TaN in P-62m by DFT (LDA) -> bulk modulus 346 GPa [experimental value: bulk modulus 288 GPa (powder, synchrotron X-ray diffraction in a diamond anvil cell)]
Sr$_{3}$PbTi$_{2}$O$_{9}$ in P4/mmm by SevenNet-l3i5 (machine-learned potential) (remark: without LO-TO splitting) -> highest zone-center phonon frequency 727 cm⁻¹